Calculated properties

Within vdW-DF-cx, TiCu in P4/mmm (on the lattice of MoCu) is found to have an electronic density of states near the Fermi level (within about 0.2 eV) of 0.909 states/eV per atom, an average vF of 4.322 10⁵ m/s and a maximum site-projected spin moment of 0.000 μ_B.
VMoN2 in Imm2 was studied in r2SCAN, where its electronic density of states near the Fermi level (within about 0.2 eV) equals 0.477 states/eV per atom, its average vF equals 4.040 10⁵ m/s, its arithmetic mean of the Voigt and Reuss shear moduli equals 239.0 GPa, its VRH-averaged elastic modulus E equals 588.5 GPa, its νH equals 0.231 and its polycrystalline longitudinal sound velocity equals 9.357 km s⁻¹.
δ′-NbN in P63/mmc, #194 (-2% (0001) biaxial strain) was studied in PBEsol, where its electronic density of states near the Fermi level (within about 0.2 eV) equals 0.183 states/eV per atom, its average vF equals 4.555 10⁵ m/s, its Drude ħω_p (rms average over x, y and z) equals 3.249 eV, its ħω_p,ab equals 3.049 eV, its ħω_p,c equals 3.615 eV and its directionally averaged resistivity–mean free path product equals 23.16 10⁻¹⁶ Ω m². Experiment gives NbN (Fm-3m) a plasma energy of 7.17 eV (film, 295 K, Drude-Lorentz fit to published optical spectra) and a plasma energy of 10.6 eV (film, ellipsometry).
IrO2 in P42/mnm, #136 (-2.25% (100) biaxial strain) was studied in r2SCAN, where its electronic density of states near the Fermi level (within about 0.2 eV) equals 0.477 states/eV per atom, its Drude ħω_p (rms average over x, y and z) equals 3.947 eV, its directionally averaged resistivity–mean free path product equals 11.79 10⁻¹⁶ Ω m², its E(ε) − E(0) equals 11.94 meV per atom and its half-trace of the in-plane stress tensor (compression negative) equals -7.971 GPa.
SnNi2Ti in Fm-3m, #225 was studied in r2SCAN, where its electronic density of states near the Fermi level (within about 0.2 eV) equals 0.611 states/eV per atom and its average vF equals 3.318 10⁵ m/s.
CsCl-type AuMg was studied in r2SCAN, where its electronic density of states near the Fermi level (within about 0.2 eV) equals 0.259 states/eV per atom, its average vF equals 13.65 10⁵ m/s, its Drude ħω_p (rms average over x, y and z) equals 8.977 eV and its directionally averaged resistivity–mean free path product equals 8.853 10⁻¹⁶ Ω m².
MoTiC in I-4m2, #119 was studied in PBE, where its electronic density of states near the Fermi level (within about 0.2 eV) equals 0.596 states/eV per atom.
Pd in Fm-3m, #225 was studied in PBE+SOC, where its electronic density of states near the Fermi level (within about 0.2 eV) equals 2.048 states/eV per atom, its average vF equals 2.897 10⁵ m/s, its Drude ħω_p (rms average over x, y and z) equals 7.191 eV and its directionally averaged resistivity–mean free path product equals 4.241 10⁻¹⁶ Ω m². Experimentally, it has a plasma energy of 6.5 eV (crystalline, Drude fit).
AuAg2Sn in P-3m1 was studied in PBEsol+SOC, where its electronic density of states near the Fermi level (within about 0.2 eV) equals 0.304 states/eV per atom and its average vF equals 10.97 10⁵ m/s.
Within r2SCAN, hexagonal NbB2 is found to have an electronic density of states near the Fermi level (within about 0.2 eV) of 0.336 states/eV per atom, an average vF of 8.428 10⁵ m/s, a Drude ħω_p (rms average over x, y and z) of 8.620 eV, a ħω_p,ab of 8.482 eV, a ħω_p,c of 8.889 eV and a directionally averaged resistivity–mean free path product of 6.038 10⁻¹⁶ Ω m².
Within PBEsol, TiNbC2 in R-3m (on the lattice of TiCrC2) is found to have an electronic density of states near the Fermi level (within about 0.2 eV) of 0.273 states/eV per atom and an average vF of 6.814 10⁵ m/s.
Within r2SCAN, gray tin (Sn) (-1.6% axial strain in the [110] direction) is found to have an electronic density of states near the Fermi level (within about 0.2 eV) of 0.030 states/eV per atom, an E(ε) − E(0) of 1.916 meV per atom and an applied uniaxial stress (σ > 0 for tension) of -1.057 GPa.